{"formula": "tetragonal InAl3As4", "sg": "I-42m, #121", "case": "at the lattice parameters of InAl3P4", "xc": "hybrid DFT (HSE06)", "theoretical band gap Eg [eV]": 2.0}
{"formula": "NbMn4Cd", "sg": "F-43m", "xc": "DFT (PBEsol)", "compression modulus [GPa]": 220}
{"formula": "rhombohedral RbBrF2", "sg": "R-3m, #166", "xc": "r²SCAN+D3(BJ)", "average electron effective mass [mₑ]": 1.14}
{"formula": "monoclinic K2HgBr3Cl", "sg": "Cm, #8", "xc": "DFT (LDA)", "volume [Å³/atom]": 30}
{"formula": "monoclinic CuAg2O", "sg": "C2/m, #12", "xc": "DFT (PBEsol)", "volume [Å³/atom]": 13}
{"formula": "trigonal SrIr2O6", "sg": "P-31m, #162", "case": "sheared by +3.6% between the [11-20] and [1-100] axes", "xc": "DFT (PBEsol)", "remark": "doubtful: the cells may be in different spin or electronic states, so their differences needn't come from the stated change; without LO-TO splitting", "top zone-centre optical mode [1/cm]": 644}
{"formula": "tetragonal Cs2PtH4", "sg": "I4/mmm, #139", "xc": "PET-MAD-S 1.6 (machine-learned potential)", "volume [Å³/atom]": 24}
{"formula": "rhombohedral BaNi3", "sg": "R-3m, #166", "case": "uniaxial [0001] strain of -1%", "xc": "DFT (r2SCAN)", "theoretical band gap Eg [eV]": 0.0}
{"formula": "rhombohedral dibismuth triselenide", "case": "uniaxial [11-20] strain of -1.2%", "xc": "GFN1-xTB (tight binding)", "remark": "without LO-TO splitting", "top zone-centre optical mode [1/cm]": 209, "measured": "unstrained Bi2Se3 (R-3m): highest zone-centre phonon 173 cm⁻¹ (Raman)"}
{"formula": "rhombohedral CsYTe2", "sg": "R3m, #160", "xc": "DFT (PBEsol)", "compression modulus [GPa]": 30}
{"formula": "monoclinic Cd2Sn2AsP2Sb", "sg": "C2, #5", "xc": "hybrid DFT (HSE06)", "theoretical band gap Eg [eV]": 0.6}
{"formula": "Zr4PdAg", "sg": "I422", "xc": "DFT (PBEsol)", "volume [Å³/atom]": 20}
{"formula": "rhombohedral La3Au3Bi2SbH3", "sg": "R3, #146", "xc": "vdW-DF2", "volume [Å³/atom]": 25}
{"formula": "rhombohedral Nb2V3Fe", "sg": "R-3m, #166", "case": "biaxially strained by +1.5% in the (0001) plane", "xc": "DFT (PBEsol)", "volume [Å³/atom]": 14}
{"formula": "tetragonal KRb4CuO2Se", "sg": "P4/mmm, #123", "xc": "DFT (PBEsol)", "remark": "doubtful", "orientationally averaged effective hole mass (harmonic average) [mₑ]": 2.440}
{"formula": "CsSnO6I", "sg": "P312", "xc": "hybrid DFT (HSE06)", "volume [Å³/atom]": 18}